Computed values

[r2SCAN] Sm2B4O9 (#2): B0 = 159 GPa
[r2SCAN] calcite-type GaBO3: mean atomic volume = 8.6 A^3/atom; vs observed: volume 8.53 Å³/atom (100 K, diffraction)